We ran EAM (force field) on Fe2 Ni3 in R-3m ((0001)-plane biaxial strain: +1.5%, cell clamped out of plane) and found that its energy relative to the unstrained cell is 5.503 meV/atom and its mean in-plane stress, positive in tension is 5.058 GPa.

When F2 Fe1 in P42/mnm (uniaxial strain ε = +1% along [110]) is calculated with LDA (remark: not the ground state), the density of states within about 0.2 eV of the Fermi level is 0.548 states/eV per atom, the spin polarisation near the Fermi level is -100 % and the largest spin moment on one atom is 3.794 μB. In experiments on unstrained F2 Fe1 (P42/mnm), the ordered moment is 4 μB (for Fe, 23 K).

We ran PBEsol on Mo1 N4 W2 Zr1 in P2/m (uniaxial strain ε = +0.8% along [100]) (remark: doubtful: the k-mesh, or the interpolation on it, may be too coarse) and found that its density of states within about 0.2 eV of the Fermi level is 0.416 states/eV per atom.

We ran PBEsol on Fe1 O6 Sr2 V1 in P4/mmm (at 16 gigapascals) and found that its volume is 10 Å³ per atom.

When Mn2GaAlGe2 in P4mm is calculated with r²SCAN (remark: doubtful: it includes the strain energy of another functional's geometry), the formation energy is -0.1 eV per atom.

When Nb1 S8 Ti2 V1 in P2/m is calculated with PBEsol, the formation energy is -1.1 eV per atom.

When Be in P63/mmc (+1.6% biaxial strain in the (0001) plane) is calculated with PET-MAD-S 1.6 (machine-learned potential) (remark: without LO-TO splitting), the highest zone-center phonon is 657 cm⁻¹.

When Mo1 Nb1 S6 W1 in Cm is calculated with GFN1-xTB (tight binding), the volume is 17 Å³ per atom.

When an atomically thin sheet of S2 W1 is calculated with LDA, the electron affinity is 4.0 eV.

We ran PBEsol on MnCoGe in P63/mmc (+2% biaxial strain in the (0001) plane, other dimensions held) and found that its density of states within about 0.2 eV of the Fermi level is 0.773 states/eV per atom, its spin polarisation near the Fermi level is -7.11 %, its largest spin moment on one atom is 2.628 μB, its energy relative to the unstrained cell is 13.77 meV/atom and its mean in-plane stress, positive in tension is 9.238 GPa. Experiment gives MnCoGe (hexagonal Ni2In-type, P63/mmc) an ordered moment of 2.4 μB (for Mn, NMR).

We ran HSE06@PBE on rock-salt BaSe in Fm-3m (at 0.5 GPa) and found that its calculated smallest direct gap is 3.041 eV. When BaSe (NaCl structure, Fm-3m) at ambient pressure is measured, the smallest direct gap is 3.66 eV (2 K, at X).

We ran PBE on Ag1 Cl6 Cs2 Ga1 in P4/mmm (at 3 gigapascals) and found that its density of states within about 0.2 eV of the Fermi level is 0.104 states/eV per atom.

We ran HSE06@PBE on Al2 As2 Ga1 P1 in P3m1 and found that its calculated smallest direct gap is 2.213 eV.

We ran PBE+SOC on WGe2 in I4/mmm (-0.75% uniaxial strain along [001]) and found that its density of states within about 0.2 eV of the Fermi level is 0.259 states/eV per atom and its mean Fermi velocity is 4.410 10⁵ m/s.

When Mo3 Se8 W1 in P-6m2 (shear strain of +4.5% between the [0001] and [11-20] directions) is calculated with PBE+D3(BJ) (remark: without LO-TO splitting), the highest zone-center phonon is 350 cm⁻¹.

When LaAu2Si2 in I4/mmm (-1% biaxial strain in the (001) plane) is calculated with PBEsol, the density of states within about 0.2 eV of the Fermi level is 0.260 states/eV per atom, the energy relative to the unstrained cell is 2.005 meV/atom and the mean in-plane stress, positive in tension is -1.706 GPa.

When Ge2 Pb1 Si1 in P-4m2 is calculated with rev-vdW-DF2, the density of states within about 0.2 eV of the Fermi level is 0.120 states/eV per atom.

We ran PBEsol on Ba1 Mn2 O5 Y1 in P4/mmm (alternating spin-up and spin-down (001) planes) and found that its density is 6.201 g/cm³ and its mean distance to the nearest neighbour is 2.107 Å.

When face-centered cubic Pb is calculated with PBEsol, the density of states within about 0.2 eV of the Fermi level is 0.493 states/eV per atom, the mean Fermi velocity is 14.25 10⁵ m/s, the Drude plasma energy (mean over directions) is 9.467 eV and the resistivity times mean free path, ρλ (mean over directions) is 8.004 10⁻¹⁶ Ω m². When it is measured, the plasma energy is 7.36 eV (Drude fit by eye to infrared optical constants).

When cubic double perovskite Ba2CaOsO6 is calculated with revPBE, the magnetic moment is 0.2 μB per atom.

When BaAl2SnO6 in R32 is calculated with SevenNet-0 (machine-learned potential), the formation energy is -2.3 eV per atom.

We ran PBE on Co1 Fe2 Rh1 in Cmcm (+1.5% (001) biaxial strain) and found that its longest distance from Rh to its first shell of neighbours is 2.976 Å and its strain normal to the (001) plane is -1.215 %.

When Cd1 Te2 Zn1 in P3m1 (-3% (0001) biaxial strain) is calculated with PBEsol, the energy relative to the unstrained cell is 15.74 meV/atom and the mean in-plane stress, positive in tension is -2.744 GPa.

We ran MACE-MPA-0 (machine-learned potential) on Al2 As1 In1 Sb2 in Cm and found that its bulk modulus is 50 GPa.

We ran r²SCAN on Cu3 Se2 in P-421m (-1% (001) biaxial strain) and found that its strain normal to the (001) plane is 1.261 %.

When As2 Cu3 Ni1 in P-4m2 is calculated with MACE-MPA-0 (machine-learned potential), the formation energy is 0.0 eV per atom.

When S1 Se5 Zn6 in R3 is calculated with optB88-vdW, the formation energy is -0.7 eV per atom.

When Se6 Ti1 W2 in R-3 is calculated with LDA, the calculated band gap is 0.0 eV.

We ran LAK on PdTe2 in P-3m1 (at 4 GPa) and found that its volume is 25 Å³ per atom. Experiment gives PdTe2 (P-3m1) at ambient pressure a volume of 23.90 Å³/atom (113 K, diffraction).

When Mg2GeSiO6 in R3 (-2.4% biaxial strain in the (0001) plane) is calculated with LDA, the calculated band gap is 5.1 eV.

We ran MACE-MPA-0 (machine-learned potential) on KFe2As2 in I4/mmm (-4.5% uniaxial strain along [110]) and found that its energy relative to the unstrained cell is 12.68 meV/atom and its uniaxial stress, positive in tension is -4.569 GPa.

When PrYAl4 in F-43m is calculated with PBE, the density is 4.470 g/cm³, the mean distance to the nearest neighbour is 2.969 Å, the lattice constant a is 7.947 Å and the mean distance from the Pr site to its 16 nearest neighbours is 3.331 Å.